Simulation summary

formula; space group; system; functional; remark; mean atomic volume [Å^3/atom]; lab value
Sr2AuP; R3m; -; PBEsol; -; 30.5; -
B20 CoSi; P213; -1% uniaxial strain along [111]; PBEsol; -; 10.5; -
hafnium titanium vanadium oxide Hf2TiVO8; Pmm2, orthorhombic; -; PET-OMat-S (machine-learned potential); -; 12.9; -
barium strontium cobalt oxide BaSrCo2O6; P-6m2, hexagonal; -; SevenNet-0 (machine-learned potential); -; 13.1; -
L12 titanium trialuminide; -; -; EAM (force field); -; 17.0; -
Cu2NiSn; R3m; at 7.5 GPa; HSE06; -; 13.1; Cu2NiSn (Fm-3m) at ambient pressure: volume 13.26 Å³/atom (diffraction)
Pb3O4 (lead(II,IV) oxide); Pbam, orthorhombic; -0.5% [100] uniaxial strain; optB88-vdW; -; 17.6; unstrained Pb3O4 (P42/mbc): volume 18.20 Å³/atom (293 K, diffraction)
beryllium magnesium telluride BeMg6Te7; R3, rhombohedral; -; PBEsol; -; 31.4; -
Ta3Co5; Cmmm; -3.6% uniaxial strain along [010]; EAM (force field); doubtful: it relaxed to a cell whose proportions differ from the given one's by over 8%; 13.0; -
C5H4N2O2; P2_1/m, monoclinic; pressurized to 2 GPa; PET-OMAD-S+D3(BJ) (machine-learned potential); -; 8.5; C5H4N2O2 (P21/m) at ambient pressure: volume 10.17 Å³/atom (293 K, diffraction)
Cr3Ge; Pm-3n; +1% uniaxial strain along [111]; PBEsol; -; 11.7; -
HfSeH2; R3m, rhombohedral; -; LDA; -; 11.3; -